Simulation summary

When BaCaHf2O6 in No. 6 is calculated with DFT-r2SCAN (remark: doubtful: it includes the strain energy of another functional's geometry), the energy of formation is -3.58 eV per atom. We ran HSEsol on SrGaSn in P63/mmc and found that its computed band gap is 0.00 eV. We ran DFT-PBE on NbMoO4 in No. 65 and found that its lattice constant a is 6.991 Å, its lattice constant b is 7.030 Å, its lattice constant c is 2.826 Å, its density is 6.045 g/cm³ and its mean distance to the nearest neighbour is 2.009 Å. When Cs2PbSnCl6 in No. 123 is calculated with DFT-PBE, the elastic constant C13 is 8.15 GPa, the elastic constant C33 is 49.19 GPa and the elastic constant C44 is 5.76 GPa. We ran DFT-PBEsol on NaIn3 in No. 221 (remark: doubtful) and found that its mean Fermi velocity is 10.06 10⁵ m/s. We ran MACE-MPA-0 (machine-learned potential) on SrCaZr2O6 in No. 123 and found that its energy of formation is -3.29 eV per atom. When a 2D sheet of germanium(II) telluride is calculated with WC (remark: doubtful: the gap is so narrow that the bands may be crossed or inverted), the computed smallest direct gap is 0.713 eV. When ScZnTlC2 in No. 115 (at p = 20 GPa) is calculated with DFT-PBE (remark: doubtful), the density of states within about 0.2 eV of the Fermi level is 0.071 states/eV per atom. We ran DFT-r2SCAN on AlBN2 in No. 25 (at p = 1.5 GPa) and found that its computed band gap is 3.27 eV. When cadmium diphosphide in No. 96 (constrained to the ZnP2 lattice) is calculated with DFT-PBE, the computed band gap is 1.28 eV. Experimentally, unstrained CdP2 (phase not stated) has a band gap of 2.02 eV. When WSSe in No. 164 ((0001) biaxial strain, ε_∥ = +2%, ε_⊥ = 0) is calculated with HSE06@PBE, the computed band gap is 0.68 eV. In experiments on WSSe (P3m1), the optical gap is 1.89 eV (film, 1 layer, 4 K, reflectance contrast and photoluminescence). When SnGeSeTe in Amm2 (-1.5% biaxial strain in the (001) plane) is calculated with DFT-PBE, the volume is 27.9 Å³ per atom. We ran SevenNet-0 (machine-learned potential) on LaLuAl2O6 in No. 121 (at p = 1.5 GPa) and found that its lowest optical phonon at the zone centre (negative if imaginary) is -136.6 cm⁻¹. We ran DFT-PBE on Ru5Ni3Ag2 in No. 65 and found that its volume is 13.7 Å³ per atom. When Mg3Sb2P4 in No. 215 (+3.6% equibiaxial strain in (001)) is calculated with MACE-MPA-0 (machine-learned potential), the lowest optical phonon at the zone centre (negative if imaginary) is 87.60 cm⁻¹. We ran DFT-r2SCAN on Y2TaNbO8 in No. 5 (+3% [010] uniaxial strain) and found that its volume is 12.5 Å³ per atom. When SiGe7 in No. 215 is calculated with DFT-r2SCAN, the lowest optical phonon at the zone centre (negative if imaginary) is 82.76 cm⁻¹. We ran DFT (LDA) on Al4C2Si in No. 160 and found that its density of states within about 0.2 eV of the Fermi level is 0.416 states/eV per atom. We ran CHGNet 0.3.0 (machine-learned potential) on α-diplatinum silicide (+1% [001] uniaxial strain) (remark: without LO-TO splitting) and found that its top optical phonon is 228 cm⁻¹. When Zr2Se3Te in No. 8 (+0.5% equibiaxial strain in (100)) is calculated with r2SCAN+D3(BJ), the computed band gap is 0.15 eV. When Si2GeSn in P-4m2 (-1% uniaxial strain along [001]) is calculated with DFT-r2SCAN, the lattice constant a is 4.093 Å, the lattice constant c is 5.743 Å, the density is 4.272 g/cm³, the mean distance to the nearest neighbour is 2.471 Å, the shortest distance from Sn to its first shell of neighbours is 2.563 Å and the longest distance from Sn to its first shell of neighbours is 2.563 Å. We ran optB88-vdW on Ni2ZrGeN4 in Cm and found that its density of states within about 0.2 eV of the Fermi level is 0.430 states/eV per atom. We ran DFT-r2SCAN on monoclinic disilver telluride (-4.5% equibiaxial strain in (010)) and found that its volume is 22.3 Å³ per atom. In the lab, unstrained Ag2Te (P21/c) shows a volume of 22.61 Å³/atom (diffraction). We ran DFT-PBE on HgBi2O6 in P42/mnm and found that its volume is 15.0 Å³ per atom.